DFT results

A film, in (001) orientation, of Rb2CaH4 (roughly 15 Å in thickness, outermost H sites occupied by F) was studied in HSE06, where its CBM depth below vacuum equals 0.7 eV. Within SCAN, a neutral oxygen monovacancy (next to 3 Mg and 1 Zn) in ordered Mg0.5Zn0.5O (Cm) ((10-10)-oriented, in-plane biaxial strain of -2%, supercell size 32 atoms) is found to have a calculated maximum gap around the Fermi energy of 2.128 eV and a calculated energy separation between the highest filled and lowest empty states of 2.128 eV. Measurements on Mg0.5Zn0.5O (alloy) find a band gap of 4.5 eV (film). cuprite red copper oxide was studied in rigid-ion Morse (force field), where its V/N equals 13 A^3/atom. Experiment gives it a volume of 12.96 Å³/atom (diffraction). Within HSE06@PBE, Y2TeO6 (10-11) (R-3) (9.8-Å-thick slab) is found to have an ionization energy of 7.3 eV. Within GGA-PBEsol, a neutral Al vacancy (site 1 of 2) in InGaAl2N4 (Pm) (32-atom cell, from the pure elements) is found to have an E_form of 9.0 eV. HFeSe2 (Pnma) was studied in SevenNet-0 (machine-learned potential), where its heat of formation equals -0.1 eV atom⁻¹. Within LDA, corundum-type diindium trioxide (0001) (R-3c) (4.9-Å-thick slab) is found to have an ionization energy of 6.0 eV. Experimentally, In2O3 (Ia-3) has an ionisation energy of 8.15 eV. Sr3HfTaNbO9 (Amm2) was studied in GGA-PBEsol, where its DOS near EF (about ±0.4 eV) equals 0.183 states/eV per atom. ordered LiTa0.5Nb0.5N2 (010) (C2/m) (6.1-Å-thick slab) was studied in WC (remark: doubtful: it includes the strain energy of another functional's geometry), where its specific surface energy equals 2.0 J m⁻². Within r2SCAN+rVV10, ZrMoIr2Si2 (010) (Pmc21) (7.2-Å-thick slab) is found to have a DOS near EF (about ±0.2 eV) of 0.779 states/eV per atom. A two-dimensional crystal of BiSbTe3 was studied in PBE+D3(BJ) (remark: doubtful), where its CBM depth below vacuum equals 3.5 eV. BaCdSbF (100) (P4/nmm) (9.3-Å-thick slab) was studied in GGA-PBE (remark: doubtful), where its closest atom–atom distance equals 2.532 Å.